crystal & space group & system & functional & calculated band gap [eV] & lab value \\
\hline
Hg$_3$Se$_4$Zn & R3m & - & DFT-LDA & 0.00 & - \\
Al$_5$Cu$_2$Rh$_3$ & P4/mmm & - & DFT (PBEsol) & 0.00 & - \\
delafossite CuAlO2 & R-3m & +1.5% biaxial strain in the (10-10) plane, other dimensions held & PBE0 & 4.04 & - \\
As$_2$BaCu & Cmcm & on the lattice of BaPdAs2 & hybrid DFT (HSE06) & 0.00 & - \\
Na2MgZrS4 & P2/m & - & DFT (PBEsol) & 1.01 & - \\
GeNaSb & P6$_3$mc & - & hybrid DFT (HSE06) & 0.48 & - \\
Ga2SeTe2 & Imm2 & +3% biaxial strain in the (001) plane & DFT (PBEsol) & 0.85 & unstrained Ga2SeTe2 (defect zincblende with ordered vacancy planes, F-43m): band gap 1.22 eV (optical transmission and reflectance) \\
Mg3BN3 & P4/mmm & at 8 GPa & DFT (r2SCAN) & 0.60 & - \\
AgCa$_4$Mg & P4/mmm & - & hybrid DFT (HSE06) & 0.00 & - \\
Al$_8$N$_5$P$_3$ & P3m1 & on the lattice of Ga8N5P3 & DFT-LDA & 0.00 & - \\
O$_3$SSi$_2$ & C2 & - & DFT (PBEsol) & 4.58 & - \\
Au$_2$GaSnSr & I$\bar{4}$m2 & - & hybrid DFT (HSE06) & 0.00 & - \\
AgCuZr$_4$ & P4/mmm & - & M06-SX & 0.00 & - \\
Ge$_2$Ni$_6$Si & P$\bar{6}$ & - & DFT-LDA & 0.00 & - \\
InTi$_2$Zn & P4/mmm & - & DFT (PBEsol) & 0.00 & - \\
Bi$_2$O$_8$SbV & I$\bar{4}$ & at 10 GPa & hybrid DFT (HSE06) & 3.43 & - \\